Na₃AuS₂ [R3̄c] / hybrid DFT (HSE06) / V/N: 23.5 Å^3/atom [observed: volume 23.31 Å³/atom (diffraction)]
Na2Mg3Sn2 [Ibam] / DFT (r2SCAN) / calculated smallest direct band-gap energy Eg,dir: 0.30 eV
CaAu₂(CN)₄ [C2/m] / DFT (r2SCAN) / volumetric mass density: 4.38 g/cm^3 / E_coh: 5.42 eV atom⁻¹
scheelite-type NaTcO₄ / DFT (r2SCAN) / formation enthalpy: -1.78 eV atom⁻¹
Pr₂BC [C2/m] / r2SCAN+rVV10 / formation enthalpy: -0.38 eV atom⁻¹
Sn₂(BO₃)Br [P321] / DFT-PBE / V/N: 20.3 Å^3/atom
Gd₂AuAl₆Si₄ [R3̄m] / DFT-PBE / formation enthalpy: -0.40 eV atom⁻¹
KNiS2 [I-42d] / DFT (r2SCAN) / largest local moment: 1.03 μ_B / magnetisation μ0M: 0.00 T / Fermi-level spin polarization magnitude: 0.0 % / energy of the lowest non-ferromagnetic order relative to the ferromagnetic state: -8.1 meV per magnetic atom
LiNiZnSi [F-43m] / DFT (r2SCAN) / net magnetization: 0.00 μB per atom
SrNi₂ [Fd3̄m] / DFT (r2SCAN) / modulus of rigidity: 31 GPa / Young's modulus of elasticity: 83 GPa
Ti₈H₉ [Fm3̄m] / DFT (r2SCAN) / volumetric mass density: 4.06 g/cm^3 / formation energy with respect to competing phases: 47 meV atom⁻¹ / E_coh: 3.84 eV atom⁻¹ / D(EF): 0.49 per eV per atom
MgTa₂S₄ [Pnnm] / DFT (r2SCAN) / electronic part of the relative permittivity at the r²SCAN level: 11.21
CrBO3 [Pnma] / r2SCAN+U / largest local moment: 2.44 μ_B / magnetisation μ0M: 0.00 T / energy of the lowest non-ferromagnetic order relative to the ferromagnetic state: -1.1 meV per magnetic atom
Nb₉Se [P4/mmm] / r2SCAN+rVV10 / V/N: 17.7 Å^3/atom
Ni(OH)₂ [P3̄m1] / hybrid DFT (HSE06) / largest local moment: 1.73 μ_B / magnetisation μ0M: 0.00 T / energy of the lowest non-ferromagnetic order relative to the ferromagnetic state: -1 meV per magnetic atom [observed: ordered moment 2 μB (beta, brucite type, powder, for Ni, neutron diffraction)]
ErPdGa [Pnma] / DFT-PBE (remark: 4f moments left out) / net magnetization: 0.00 μB per atom
RbNi2Zn4Sb2 [I4/mmm] / r2SCAN+rVV10 / volumetric mass density: 6.40 g/cm^3 / formation energy with respect to competing phases: 110 meV atom⁻¹ / E_coh: 2.76 eV atom⁻¹ / D(EF): 0.38 per eV per atom
CoO₂ [I4/m], non-spin-polarized / DFT (r2SCAN) / volumetric mass density: 4.85 g/cm^3 / E_coh: 4.50 eV atom⁻¹ / D(EF): 1.328 per eV per atom
TiRuAs [P31m] / r2SCAN+rVV10 / volumetric mass density: 8.36 g/cm^3 / E_coh: 5.68 eV atom⁻¹ / D(EF): 0.749 per eV per atom
AuGaBi [Cmce] / DFT (r2SCAN) / B0: 70 GPa
Ti₂O₂N [P3̄m1] / r2SCAN+rVV10 (remark: the magnetic order is undecided) / largest local moment: 0.18 μ_B / magnetisation μ0M: 0.13 T / Fermi-level spin polarization magnitude: 10 % / energy of the lowest non-ferromagnetic order relative to the ferromagnetic state: -0.3 meV per magnetic atom
ScRu₂P₂ [I4/mmm] / DFT (r2SCAN) / net magnetization: 0.00 μB per atom
Nb₅AuGaB [Fmmm] / DFT-PBE / formation enthalpy: -0.30 eV atom⁻¹
Eu₂SiSe₄ [P2₁/m] / r2SCAN+rVV10 (remark: the magnetic order is undecided) / largest local moment: 6.90 μ_B / magnetisation μ0M: 0.88 T / energy of the lowest non-ferromagnetic order relative to the ferromagnetic state: 1 meV per magnetic atom